Crystal  Symmetry  Case  Method  Remark  Result  experiment
TiAl2  Cmmm  In substituting for Ti, 1 in 12  PBEsol  -  electronic DOS in a window of about ±0.4 eV centered on the Fermi energy 0.516 states/eV per atom  -
Pb₃SnSe₂Te₂  R3m  I substitutional on Te (next to 6 Pb), 1 in 8  r²SCAN  -  computed largest E_g near the Fermi energy 0.497 eV; computed E_LUMO − E_HOMO 0.000 eV  -
LiH₂N  -  neutral H vacancy defect in a sheet, 48-atom cell  HSEsol  doubtful  computed largest E_g near the Fermi energy 2.453 eV  -
Y₃Cu  P4/mmm  (1 1 0) surface, 12.2 Å film  r²SCAN  -  mean nearest-neighbour (NN) spacing 3.006 Å; slab thickness between the outermost nuclei 9.755 Å; min. internuclear distance 2.836 Å  -
Cs₂LiPO₄  Cmc2₁  neutral Cs vacancy defect (7-fold site), 32-atom cell  r²SCAN+rVV10  -  net spin magnetic moment per cell 1 μB; maximum spin magnetic moment on a single atom 0.102 μB  -
Pd₂Cu₅  C2/m  -  r²SCAN  -  electronic DOS in a window of about ±0.4 eV centered on the Fermi energy 0.295 states/eV per atom  -
AgNCO  R3̄  As substitutional on N, 1 in 12  SCAN+rVV10  doubtful: it includes the strain energy of another functional's geometry  substitutional energy 1.89 eV  -
Ruddlesden-Popper strontium orthotitanate  I4/mmm  (1 0 0) surface, 5.8 Å film  PBEsol  -  computed energy gap 1.99 eV  bulk Sr2TiO4 (I4/mmm): band gap = 3.25 eV (powder, photoelectrochemical photocurrent spectrum)
Zr₂InN  Cmcm  (0 0 1) surface, 4.6 Å film  HSEsol  doubtful: it includes the strain energy of another functional's geometry  surface energy γ 1.46 J/m²  -
Nb2W5Mo5  C2/m  -  rMS-RPBEl  -  electronic DOS in a window of about ±0.4 eV centered on the Fermi energy 0.452 states/eV per atom  -
Ba2Mg4In3Ga  C222  Sn substituting for In (5-fold site), 1 in 9  LDA  doubtful: it includes the strain energy of another functional's geometry  substitutional energy -0.76 eV  -
KCuS  Cmcm  -  r²SCAN  -  volume 21.5 A^3/atom  -
Rb₄CuSi₂O₇  P1̄  neutral interstitial O, 28-atom cell, from the pure elements  r²SCAN+D4  doubtful: it includes the strain energy of another functional's geometry  formation energy 0.80 eV  -
tin disulfide  Fd3̄m  -  PET-OMat-S+D3(BJ) (machine-learned potential)  -  formation energy from the elements -0.55 eV atom⁻¹  SnS2 (P-3m1): formation enthalpy = -167.4 kJ/mol (298 K)
SrRh₂SiAs  I4mm  (1 0 0) surface, 4.1 Å film  r²SCAN  -  surface energy γ 1.32 J/m²  -
Zr₈CO₃  C2/m  neutral interstitial C, 36-atom cell, from the pure elements  LDA  doubtful: it includes the strain energy of another functional's geometry  formation energy -1.95 eV  -